{"formula": "tungsten triselenide (WSe3)", "sg": "#191", "xc": "DFT-PBEsol", "single-crystal elastic constant C33 [GPa]": 163.4, "single-crystal elastic constant C44 [GPa]": 13.53}
{"formula": "Al2SeS", "case": "sheet", "xc": "DFT (LDA)", "EA [eV]": 4.11}
{"formula": "Sb2Se3", "case": "sheet, +1% uniaxial strain along a shortest lattice vector", "xc": "DFT-PBEsol", "ionization potential [eV]": 5.21}
{"formula": "nickelous bromide (NiBr2)", "case": "2D sheet, uniaxial strain of -1% in the sheet plane, transverse to the shortest primitive vector", "xc": "DFT-PBEsol", "ionization potential [eV]": 5.70}
{"formula": "Zr5Al2C3", "sg": "#166", "case": "-3% biaxial strain parallel to (0001)", "xc": "vdW-DF-cx", "density of states N(E) averaged over approximately EF ± 0.2 eV [states/eV per atom]": 0.338}
{"formula": "Nb2CrMnP2", "sg": "#31", "xc": "DFT-PBEsol", "maximum first-shell bond length around manganese [Å]": 2.927}
{"formula": "Ga3AlAs3Sb", "sg": "Cm", "case": "+1.6% uniaxial strain along [001], other dimensions held", "xc": "HSE06@PBE", "calculated direct band gap [eV]": 0.893}
{"formula": "Ge3Zn5O8", "sg": "Pm", "xc": "DFT-PBEsol", "remark": "doubtful: it includes the strain energy of another functional's geometry", "enthalpy of formation [eV atom⁻¹]": -1.27}
{"formula": "NaNO2", "sg": "Imm2", "case": "-0.8% uniaxial strain along [010]", "xc": "DFT-PBEsol", "electron effective mass m* [m_e]": 2.80}
{"formula": "Tl2CrMnCl6", "sg": "#123", "case": "uniaxially strained by -2% along [100]", "xc": "DFT-PBE", "V/N [Å^3/atom]": 25.0}
{"formula": "In5AlP6", "sg": "#115", "case": "uniaxially strained by -2.4% along [001]", "xc": "HSE06@PBE", "calculated direct band gap [eV]": 1.500}
{"formula": "CsAgCrO3", "sg": "C2/c", "xc": "DFT-r2SCAN", "magnetic moment per atom [μ_B/atom]": 0.00}
{"formula": "KLaRuO4", "sg": "I4mm", "case": "+1.5% biaxial strain in the (001) plane", "xc": "SevenNet-0 (machine-learned potential)", "V/N [Å^3/atom]": 14.4}
{"formula": "Pt2TiSi", "sg": "Pmc21", "xc": "DFT-PBE", "enthalpy of formation [eV atom⁻¹]": -0.80}
{"formula": "scheelite-type thorium orthogermanate", "case": "+1.5% biaxial strain parallel to (001)", "xc": "DFT-PBEsol", "V/N [Å^3/atom]": 12.8, "experiment": "unstrained ThGeO4 (I41/amd): volume 14.24 Å³/atom (diffraction)"}
{"formula": "AlB3N4", "sg": "#44", "case": "8 GPa", "xc": "GFN1-xTB (tight binding)", "V/N [Å^3/atom]": 8.7}
{"formula": "Ge2Si3C3Sn2", "sg": "#160", "case": "+2% biaxial strain parallel to (0001)", "xc": "DFT-PBEsol", "length of lattice vector a [Å]": 3.662, "c-axis lattice parameter [Å]": 44.31, "density ρ [g/cm3]": 4.870, "mean nearest-neighbour distance [Å]": 2.106, "distance from tin to the closest atom in its first coordination shell [Å]": 2.184, "maximum first-shell bond length around tin [Å]": 2.229}
{"formula": "Hg4Se3S", "sg": "#215", "case": "+2.4% biaxial strain parallel to (001)", "xc": "PET-MAD-S 1.6+D3(BJ) (machine-learned potential)", "strain energy [meV atom⁻¹]": 2.860, "average in-plane normal stress (+ tensile, − compressive) [GPa]": 0.685}
{"formula": "rock-salt ScN", "sg": "Fm-3m", "case": "-3% biaxial strain in the (001) plane", "xc": "DFT-PBEsol", "remark": "without LO-TO splitting", "ω_max(Γ) [1/cm]": 403, "experiment": "ScN (Fm-3m): highest zone-centre phonon 340.7 cm⁻¹ (film, spectroscopic ellipsometry)"}
{"formula": "Sc2InN3", "sg": "#164", "case": "+1.2% shear, axes [0001] and [1-100]", "xc": "MACE-MPA-0 (machine-learned potential)", "strain energy [meV atom⁻¹]": 0.560, "shear stress [GPa]": 1.240}
{"formula": "Cs2PbSe3", "sg": "#12", "xc": "WC", "remark": "doubtful", "mh* (harmonic average over directions) [m_e]": 0.337}
{"formula": "Pb2HfTiO6", "sg": "P4mm", "xc": "r²SCAN+rVV10", "remark": "doubtful", "electron effective mass m* [m_e]": 1.06}
{"formula": "Li6MgBr8", "sg": "#225", "case": "at the lattice parameters of Li6MgCl8", "xc": "DFT-PBEsol", "mean nearest-neighbour distance [Å]": 2.545, "mean distance between the Br site and its first-shell neighbors [Å]": 2.549}
{"formula": "LiNi4Au2Cd", "sg": "Pmmm", "xc": "PET-OMat-S (machine-learned potential)", "bulk modulus K [GPa]": 114}
{"formula": "Mg2HfSiO6", "sg": "#146", "xc": "SevenNet-0 (machine-learned potential)", "single-crystal elastic constant C44 [GPa]": 69.33, "Poisson's ratio (Voigt–Reuss–Hill average)": 0.274, "isotropic aggregate VP [km s⁻¹]": 6.834, "transverse wave speed cT in a polycrystalline solid [km s⁻¹]": 3.811, "Debye temperature ΘD from the average sound velocity [K]": 580.5}
{"formula": "Li2NbBiS6", "sg": "#148", "xc": "MACE-MPA-0 (machine-learned potential)", "remark": "doubtful: it relaxed to a cell whose proportions differ from the given one's by over 8%; without LO-TO splitting", "ω_max(Γ) [1/cm]": 349}
{"formula": "GaAl3Sb4", "sg": "#38", "xc": "DFT-PBEsol", "Voigt–Reuss–Hill shear modulus [GPa]": 29.37, "Young's modulus (Voigt–Reuss–Hill average) [GPa]": 74.46, "Poisson's ratio (Voigt–Reuss–Hill average)": 0.268, "empirical-model Hv [GPa]": 4.434, "isotropic aggregate VP [km s⁻¹]": 4.517}
{"formula": "MgZn4S4Se", "sg": "#160", "xc": "PET-OMat-S (machine-learned potential)", "V/N [Å^3/atom]": 21.4}
{"formula": "Ba2LaTaO6", "sg": "#148", "case": "(0001)-plane biaxial strain: +4.5%, cell clamped out of plane", "xc": "DFT-r2SCAN", "remark": "doubtful", "mh* (harmonic average over directions) [m_e]": 2.773}
{"formula": "MnP-type chromium(III) phosphide", "xc": "DFT-PBEsol", "bulk modulus K [GPa]": 221}
{"formula": "Pb6ZnTe7", "sg": "#166", "xc": "DFT (LDA)", "remark": "doubtful: it includes the strain energy of another functional's geometry", "enthalpy of formation [eV atom⁻¹]": -0.31}
{"formula": "HfZrBr4Cl4", "sg": "#3", "xc": "GLLB-SC", "remark": "doubtful", "electron effective mass m* [m_e]": 1.97}